MoTi in Imma by MACE-MPA-0 (machine-learned potential) -> formation energy -0.14 eV per atom
Ga$_2$In$_2$AsSb$_3$ in Pm by r²SCAN -> formation energy -0.23 eV per atom
LaAg4Al2 in I4/mmm by rMS-RPBEl -> formation energy -0.32 eV per atom
Sn$_2$HfSc$_3$N$_2$ in P3m1 by MS2 -> formation energy -1.33 eV per atom
Sn$_2$Al$_3$CuCa$_3$ in P-62m by PET-OMAD-S (machine-learned potential) -> formation energy -0.45 eV per atom
SrCaSn3O8 in Cm by r²SCAN+D3(BJ)-ATM -> formation energy -2.37 eV per atom
Sn$_2$Pb$_4$S$_2$TeSe$_3$ in C2 by GGA-PBEsol (remark: doubtful: it relaxed to a cell whose proportions differ from the given one's by over 8%) -> formation energy -0.47 eV per atom
hafnium germanate (HfGeO$_4$) in I4$_1$/amd by LDA (remark: doubtful: it includes the strain energy of another functional's geometry) -> formation energy -3.01 eV per atom
Sn$_2$Li$_2$KCsS$_4$ in Cm by PET-OMAD-S (machine-learned potential) -> formation energy -0.97 eV per atom
CdLaSi in P6$_3$/mmc by r²SCAN -> formation energy -0.56 eV per atom
silver gallium ditelluride (AgGaTe$_2$) in P1 by optB88-vdW (remark: doubtful: it includes the strain energy of another functional's geometry) -> formation energy -0.13 eV per atom [expt.: AgGaTe2 (I-42d): formation enthalpy -140.2 kJ/mol]
SnGa$_2$Al$_2$As$_2$Se in C2 by TM -> formation energy -0.24 eV per atom
CsSiSe$_3$ in P-1 by rSCAN (remark: doubtful: it includes the strain energy of another functional's geometry) -> formation energy -0.84 eV per atom
AgCu$_4$Au in F-43m by PET-OMat-S (machine-learned potential) -> formation energy 0.02 eV per atom
Sn$_2$CaSr$_3$O$_8$ in Pm by r²SCAN -> formation energy -2.63 eV per atom
Zn$_6$Te$_5$S in Cm by rVV10 -> formation energy -0.38 eV per atom
TiW$_2$Si$_2$C$_5$ in P3m1 by SCAN+rVV10 -> formation energy 0.21 eV per atom
Sr$_4$Te$_2$BrCl$_3$ in Cm by rVV10 -> formation energy -2.30 eV per atom
Bi$_3$Al$_3$CdZn$_2$Te$_3$ in Cm by PET-MAD-S 1.6+D3(BJ) (machine-learned potential) -> formation energy -0.26 eV per atom
Mn$_2$TiO$_6$ in P-31m by HSE (remark: not the ground state) -> formation energy -2.11 eV per atom
In$_4$GaAs$_2$Bi$_3$ in R3m by optB88-vdW (remark: doubtful: it includes the strain energy of another functional's geometry) -> formation energy -0.02 eV per atom
BaLaNiO4 in I4mm by r²SCAN -> formation energy -2.56 eV per atom
WNb$_3$Ta$_2$ in Cm by revTPSS (remark: doubtful: it includes the strain energy of another functional's geometry) -> formation energy -0.01 eV per atom
HgCd3SeTe3 in P3m1 by PBEsol+D3(BJ) -> formation energy -0.26 eV per atom
NiHf$_4$Ge in I422 by HSE (remark: doubtful: it includes the strain energy of another functional's geometry) -> formation energy -0.45 eV per atom
Al$_5$Ru in I4/mcm by WC (remark: doubtful: it includes the strain energy of another functional's geometry) -> formation energy -0.32 eV per atom
B7P3As2Sb2 in R3m by r²SCAN -> formation energy -0.03 eV per atom
lanthanum trialuminide (LaAl$_3$) in Pm-3m by HSE (remark: doubtful: it includes the strain energy of another functional's geometry) -> formation energy -0.36 eV per atom [expt.: LaAl3 (P63/mmc): formation enthalpy -176 kJ/mol, or -0.456 eV/atom (powder, direct calorimetry)]
AlKCs$_2$Cl$_6$ in Fm-3m by GGA-PBEsol -> formation energy -1.91 eV per atom
SnInNi in Ima2 by GGA-PBEsol -> formation energy -0.19 eV per atom
GaInPSb in P222$_1$ by SCAN (remark: doubtful: it includes the strain energy of another functional's geometry) -> formation energy -0.19 eV per atom
K2MgI4 in I4/mmm by LAK -> formation energy -1.53 eV per atom